Computed values

At the HSE06 hybrid DFT level, rutile GeO2 shows a calculated minimum direct energy gap of 3.74 eV and a calculated SOC-corrected band gap of 3.74 eV. As measured, GeO2 (P42/mnm) has a band gap of 4.68 eV (rutile, 10 K, optical absorption).
According to HSE06 hybrid DFT, monoclinic C2Cl4F2 [C2/m, monoclinic] has a calculated minimum direct energy gap of 6.69 eV.
According to HSE06 hybrid DFT, monoclinic GeAsN3 [P21, monoclinic] has a calculated minimum direct energy gap of 4.11 eV.
At the HSE06 hybrid DFT level, Y2Zr5O13 [P1] (no spin) shows a calculated minimum direct energy gap of 5.67 eV and a theoretical density of 5.83 g/cc.
According to HSE06 hybrid DFT, trigonal NaSrLaBr6 (sodium strontium lanthanum bromide) [P3, trigonal] has a calculated minimum direct energy gap of 5.20 eV, a theoretical density of 4.56 g/cc and an energy above the convex hull of competing phases of 13 meV atom⁻¹.
According to r²SCANh, monoclinic Sr2Ti6O11N2 [C2/m, monoclinic] has a calculated minimum direct energy gap of 3.30 eV, a calculated SOC-corrected band gap of 3.28 eV, a theoretical density of 4.28 g/cc and an energy above the convex hull of competing phases of 36 meV atom⁻¹.
According to HSE06 hybrid DFT, Sr4Ta6O19 [I23] has a calculated minimum direct energy gap of 3.81 eV.
According to HSE06 hybrid DFT, monoclinic TlNbO4 (thallium niobium oxide) [C2/c, monoclinic] has a calculated minimum direct energy gap of 3.21 eV and a calculated SOC-corrected band gap of 3.13 eV.
According to r2SCAN meta-GGA, tetragonal CdZnGe2P4 [I-4, tetragonal] has a calculated minimum direct energy gap of 1.42 eV.
At the HSE06 hybrid DFT level, tetragonal AlAsO4 [I-4, tetragonal] shows a calculated minimum direct energy gap of 6.61 eV.
According to HSE06 hybrid DFT, orthorhombic Y2Ti3O9 (yttrium titanium oxide) [Pnma, orthorhombic] has a calculated minimum direct energy gap of 3.96 eV, a theoretical density of 4.75 g/cc and an energy above the convex hull of competing phases of 54 meV atom⁻¹.
At the r²SCANh level, tetragonal NaErMo2O8 (sodium erbium molybdenum oxide) [I-4, tetragonal] (remark: 4f levels left out) shows a calculated minimum direct energy gap of 4.43 eV and a calculated SOC-corrected band gap of 4.42 eV. As measured, NaErMo2O8 (tetragonal, I41/a) has an optical gap of 3.69 eV (ceramic, diffuse reflectance).
According to HSE06 hybrid DFT, HfS2I2 [C2/m] has a calculated minimum direct energy gap of 2.46 eV.
According to HSE06 hybrid DFT, tetragonal BaS3 (barium sulfide) [P-421m, tetragonal] has a calculated minimum direct energy gap of 2.48 eV. Measurements on BaS3 (P-421m) find an optical gap of 2.6 eV (give or take 0.1, at room temperature, from a Tauc plot of transmittance, on a polycrystalline film).
At the HSE06 hybrid DFT level, orthorhombic YInO3 (yttrium indium oxide) [Ibca, orthorhombic] shows a calculated minimum direct energy gap of 3.62 eV and a calculated SOC-corrected band gap of 3.62 eV. In the lab, YInO3 (P63cm) shows a band gap of 3.8 eV (powder, diffuse reflectance edge).
At the r²SCANh level, monoclinic Pb2TmSbO6 [C2/c, monoclinic] (remark: 4f levels left out) shows a calculated minimum direct energy gap of 3.98 eV and a calculated SOC-corrected band gap of 3.75 eV.
According to HSE06 hybrid DFT, orthorhombic SrMgSi (strontium magnesium silicide) [Pnma, orthorhombic] has a calculated minimum direct energy gap of 0.40 eV.
At the HSE06 hybrid DFT level, rhombohedral Ba4TiO6 (barium titanium oxide) [R-3c, rhombohedral] shows a calculated minimum direct energy gap of 4.16 eV.
According to HSEsol, CuNbO3 [C2/m] has a calculated minimum direct energy gap of 2.40 eV, a theoretical density of 4.99 g/cc and an energy above the convex hull of competing phases of 22 meV atom⁻¹. In the lab, CuNbO3 (C2/m) shows a smallest direct gap of 2.09 eV (powder, diffuse reflectance).
According to r2SCAN meta-GGA, orthorhombic Rb2CdO2 (rubidium cadmium oxide) [Pbcn, orthorhombic] has a calculated minimum direct energy gap of 1.87 eV.
According to HSE06 hybrid DFT, chalcopyrite Ga2AsP has a calculated minimum direct energy gap of 2.05 eV. In the lab, GaP0.5As0.5 (alloy, F-43m) shows a smallest direct gap of 2.04 eV (polycrystal, 1e+17 carriers per cm³, 300 K, electroreflectance).
At the r²SCAN+rVV10 level, tetragonal Sr5Bi3O (strontium bismuth oxide) [I4/mcm, tetragonal] shows a calculated minimum direct energy gap of 0.10 eV.
At the HSE06 hybrid DFT level, monoclinic SrTeO3 [P21/c, monoclinic] shows a calculated minimum direct energy gap of 5.11 eV.
At the r²SCAN+U level, monoclinic RbCr3O8 (rubidium chromium oxide) [C2/m, monoclinic] shows a calculated minimum direct energy gap of 2.04 eV and a calculated SOC-corrected band gap of 1.92 eV.
According to HSE06 hybrid DFT, trigonal Zn3MnS4 (zinc manganese sulfide) [P3m1, trigonal] has a calculated minimum direct energy gap of 3.44 eV.
According to r²SCANh, tetragonal PbTeO3 has a calculated minimum direct energy gap of 4.18 eV, a calculated SOC-corrected band gap of 3.68 eV, a theoretical density of 7.39 g/cc and an energy above the convex hull of competing phases of -11 meV atom⁻¹. In the lab, PbTeO3 (cubic) shows a density of 7.39 g/cm³ (directly measured density).
According to HSE06 hybrid DFT, Sr3BiN [Pm-3m] has a calculated minimum direct energy gap of 0.94 eV, a calculated SOC-corrected band gap of 0.59 eV, a theoretical density of 5.67 g/cc and an energy above the convex hull of competing phases of -150 meV atom⁻¹. When it is measured, the band gap is 0.89 eV (powder, diffuse reflectance) and the optical gap is 0.89 eV (at an unstated temperature, by diffuse reflectance, on a powder).
According to HSE06 hybrid DFT, orthorhombic Sr2PdO3 (strontium palladium oxide) [Immm, orthorhombic] has a calculated minimum direct energy gap of 2.29 eV.
According to HSE06+D3, rhombohedral CdAlSbS [R3m, rhombohedral] has a calculated minimum direct energy gap of 1.10 eV, a theoretical density of 4.65 g/cc and an energy above the convex hull of competing phases of 63 meV atom⁻¹.
At the HSE06 hybrid DFT level, tetragonal Cu2BeGeS4 [I-4, tetragonal] shows a calculated minimum direct energy gap of 2.45 eV, a calculated SOC-corrected band gap of 2.35 eV, a theoretical density of 4.03 g/cc and an energy above the convex hull of competing phases of -13 meV atom⁻¹.
At the B3LYP level, HP3-SiS2 shows a calculated minimum direct energy gap of 4.82 eV, a theoretical density of 2.13 g/cc and an energy above the convex hull of competing phases of 72 meV atom⁻¹. In experiments on SiS2 (orthorhombic, Ibam), the density is 2.04 g/cm³.
According to HSE06 hybrid DFT, Sr3Ga2As4 [C2/c] has a calculated minimum direct energy gap of 1.46 eV.